| compound | space group | observed | theory | net moment [μB/atom] |
|---|---|---|---|---|
| InAg$_5$Ba$_{12}$ | Immm, orthorhombic | - | r2SCAN | 0.03 |
| ordered Ba$_{0.125}$Ca$_{0.875}$ | Fm$\bar{3}$m, cubic | - | r2SCAN | 0.00 |
| Ni$_4$GeVO$_8$ | I$\bar{4}$m2, tetragonal | - | r²SCAN+U | 0.00 |
| MnAs$_2$S$_4$ | C2/m, monoclinic | - | r²SCAN+rVV10 | 0.00 |
| CuCr$_2$P$_4$O$_{14}$ | P2$_1$/c, monoclinic | - | r²SCAN+U | 0.00 |
| PaFe3B | Pm-3m | - | r2SCAN | 0.38 |
| Sn$_3$CoAg$_2$Se$_8$ | R$\bar{3}$m, rhombohedral | - | r2SCAN | 0.07 |
| NpAgTl$_2$Cl$_8$ | P2/m, monoclinic | - | r²SCAN+U | 0.00 |
| Sn$_2$CeRbCl$_8$ | C2/m, monoclinic | - | r²SCAN+U | 0.08 |
| NpCs$_2$Br$_4$F$_2$ | C2/m, monoclinic | - | r²SCAN+U | 0.33 |
| Cr$_2$ScYO$_8$ | F222, orthorhombic | - | r²SCAN+U | 0.17 |
| BeGdCsF$_6$ | P2$_1$/m, monoclinic | - | r2SCAN | 0.78 |
| FeCo$_2$Cl$_6$ | Ibam, orthorhombic | - | r²SCAN+U+rVV10 | 0.00 |
| Fe$_3$S$_4$ | P$\bar{1}$, triclinic | Fe3S4 (Fd-3m): net moment 0.534 μB/atom (at 5 K, from the saturation magnetisation, on a powder of microcrystals) | r2SCAN | 0.53 |
| AmMn$_2$Ca$_3$O$_8$ | P4mm, tetragonal | - | r²SCAN+U | 0.43 |
| Ru$_3$Co | P$\bar{6}$m2, hexagonal | - | r2SCAN | 0.41 |
| Ru$_4$VZr$_3$ | P4/mmm, tetragonal | - | r2SCAN | 0.00 |
| IrFe$_4$Hf | F$\bar{4}$3m, cubic | - | r2SCAN | 1.75 |
| VSiO$_9$P$_2$ | P4/ncc, tetragonal | - | r²SCAN+U | 0.00 |
| Pt$_2$Pd$_5$Mn$_2$ | P$\bar{1}$, triclinic | - | r2SCAN | 0.00 |
| AlCr$_3$C$_2$ | P6$_3$/mmc, hexagonal | - | r2SCAN | 0.39 |
| Nb2CrB2 | P4/mbm | - | r2SCAN | 0.03 |
| TiV4Si3 | I4/mcm | - | r2SCAN | 0.00 |
| Pu$_2$BeCaN$_4$ | Cmcm, orthorhombic | - | r2SCAN | 1.00 |
| ZnCrTiP$_3$O$_{12}$ | R3c, rhombohedral | - | r²SCAN+U | 0.17 |
| ZnCuZrSc | F$\bar{4}$3m, cubic | - | r2SCAN | 0.27 |
| CuMgSc$_4$ | P4/mmm, tetragonal | - | r2SCAN | 0.42 |
| Zn$_4$FeTi$_5$ | P4/mmm, tetragonal | - | r2SCAN | 0.04 |
| FeTa$_3$ | P2$_1$/m, monoclinic | - | r2SCAN | 0.06 |
| Mn$_2$ZrSiC | Cmcm, orthorhombic | - | r2SCAN | 0.00 |
| GaMn$_3$Ti$_4$ | Pmmm, orthorhombic | - | r2SCAN | 0.29 |
| PtCuBa$_2$O$_6$ | P$\bar{3}$m1, trigonal | - | r2SCAN | 0.00 |